DFT results

| compound | space group | case | lab value | functional | remark | volume [Å³/atom] |
|---|---|---|---|---|---|---|
| Cd$_{2}$Be$_{4}$Se$_{3}$Te$_{3}$ | P3m1 | - | - | PET-OMat-S (machine-learned potential) | - | 23.9 |
| Hf$_{2}$MoCd | P4/mmm | - | - | LDA | - | 18.6 |
| Ti$_{2}$Ag$_{5}$ | I4/mmm | - | - | PBEsol | - | 16.6 |
| TiVB2 | Pmc21 | at 5 GPa | - | BEEF-vdW | - | 9.6 |
| Ni$_{3}$Ga | I4/mmm | +0.75% uniaxial strain along [110] | - | HISS | - | 10.9 |
| MgRuO4 | I41/a | - | - | SevenNet-0 (machine-learned potential) | - | 11.7 |
| Nb$_{2}$CoTa$_{5}$ | Imm2 | - | - | PBEsol | - | 16.7 |
| MgPbSn2Te4 | Imma | Imma order with 46% unlike pairs | - | PBEsol | - | 30.5 |
| PNO$_{2}$F$_{6}$ | C2/m | -2% biaxial strain in the (001) plane | - | MACE-MPA-0+D3(BJ) (machine-learned potential) | - | 12.6 |
| CaBi2TiO6 | R3 | - | - | r2SCAN | - | 14.1 |
| RuPd$_{3}$Ge$_{4}$ | Pm | - | - | PBEsol | - | 15.4 |
| MgCdHg$_{4}$S$_{6}$ | Cm | -0.8% uniaxial strain along [100] | - | HSE06 | - | 25.3 |
| Mn$_{5}$Fe$_{2}$Co$_{7}$ | P4/mmm | - | - | PET-OMat-S (machine-learned potential) | - | 11.6 |
| Sn | R-3m | - | Sn (I41/amd): volume = 27.05 Å³/atom (diffraction) | HSE06 | - | 27.0 |
| Ag$_{3}$AuHg$_{2}$O$_{8}$ | P-1 | -2% uniaxial strain along [100] | - | SevenNet-0 (machine-learned potential) | - | 13.7 |
| In$_{4}$B$_{3}$P$_{7}$ | Imm2 | at 12 GPa | - | r2SCAN | - | 16.8 |
| LaNiO$_{3}$ | Imma | -4.5% biaxial strain in the (001) plane | unstrained LaNiO3 (R-3c): volume = 11.30 Å³/atom (diffraction) | PET-OMat-S (machine-learned potential) | - | 11.1 |
| Co$_{2}$Ni$_{3}$Al$_{3}$ | Amm2 | at 10 GPa | - | r2SCAN | doubtful: it relaxed to a cell whose proportions differ from the given one's by over 8% | 10.9 |
| Cd$_{3}$Zn$_{2}$Se$_{3}$Te$_{2}$ | Cm | -2.25% uniaxial strain along [100] | - | PBEsol | - | 27.6 |
| Rb$_{4}$CuAu$_{3}$O$_{8}$ | Cm | at 1.5 GPa | - | HSE06 | - | 20.3 |
| La₂Au₂AlInGa₄ | Pmm2 | - | - | PBEsol | - | 20.8 |
| AlB2-type CrB2 | P6/mmm | -1% biaxial strain in the (0001) plane | unstrained CrB2 (P6/mmm): volume = 7.82 Å³/atom (diffraction) | HSEsol | doubtful | 7.6 |
| LuCoNiAs$_{2}$ | P4/nmm | - | - | r2SCAN | - | 15.2 |
| CrBO$_{4}$ | I-4 | - | - | BLYP | - | 13.8 |